DFT results

| Crystal | Symmetry | Theory | Result | lab value |
|---|---|---|---|---|
| RbSnSbTe3 | P21/m | r²SCAN+rVV10 | splitting of the top two valence bands 0.56 eV | - |
| tetragonal AuTa2Ti | P4mm | r2SCAN meta-GGA | mean atomic volume 17.4 Å3/atom | - |
| hexagonal TaZr2B6 | P6/mmm | r2SCAN meta-GGA | ⟨V_Bader⟩(Zr) 11.4 Å3; ⟨V_Bader⟩(Ta) 12.4 Å3; ⟨V_Bader⟩(B) 8.9 Å3 | - |
| KNaMnO2 | Cccm | r²SCAN+U | conduction-band effective mass along c 0.41 m₀; conduction-band effective mass along b 0.42 m₀; electron effective mass along [100] 0.44 m₀ | - |
| rhombohedral Ga6IrNiBa2 | R-3m | r2SCAN meta-GGA | imaginary dielectric function ε_2 (interband only) at 0.5 eV 35; imaginary dielectric function ε_2 (interband only) at 0.75 eV 48; imaginary dielectric function ε_2 (interband only) at 1 eV 37; imaginary dielectric function ε_2 (interband only) at 1.25 eV 30; imaginary dielectric function ε_2 (interband only) at 1.5 eV 25; imaginary dielectric function ε_2 (interband only) at 2 eV 22 | - |
| monoclinic Nb2Ta4C5 | C2/m | r2SCAN meta-GGA | free-carrier plasma energy without interband screening 3.85 eV; lowest unscreened intraband plasma energy over electric-field directions 3.42 eV; position of the lowest plasmon resonance 23.46 eV; plasmonic figure of merit −ε′/ε″ at 633 nm 0.12; α_s (opaque sample) 39 %; light transmittance τ_v of a 10 nm layer 19 % | - |
| cubic MgPbRb2Cl6 | Fm-3m | r²SCAN+rVV10 | energy above the ground-state hull 47 meV atom⁻¹; E_coh per atom 3.46 eV per atom; density 3.47 g/cm3; energy of formation including the spin-orbit interaction -1.987 eV per atom | - |
| Sc6Sb5Te | C2/m | r²SCAN+rVV10 | average net Bader charge per Sc atom 1.58 e; average net Bader charge per Sb atom -1.63 e; average net Bader charge per Te atom -1.35 e | - |
| orthorhombic AlZn5Ag6 | Cmmm | r2SCAN meta-GGA | nearest-neighbour Ag–Zn distance 2.71 Å; nearest-neighbour Ag–Al distance 2.73 Å | - |
| cubic K2SrNiN6O12 | Fm-3 | r²SCAN+U | mean atomic volume 13.1 Å3/atom | volume = 13.18 Å³/atom (diffraction) |
| monoclinic TmDyNa2Se4 | P2/m | r²SCAN+rVV10 | m_e* 0.51 m₀ | - |
| orthorhombic AlMg2LiS4 | Pmn2_1 | r²SCAN shifted to the HSE06 gap | E_onset (direct absorption, α = 1/μm) 4.99 eV; computed E_onset − E_g 0.04 eV; E_onset (direct absorption, α = 10/μm) 5.59 eV; direct contribution to the absorption coefficient at 589 nm 0.00 per μm; maximum theoretical PV efficiency for a 0.5-micrometer-thick absorber (direct absorption only) 0.0 % | - |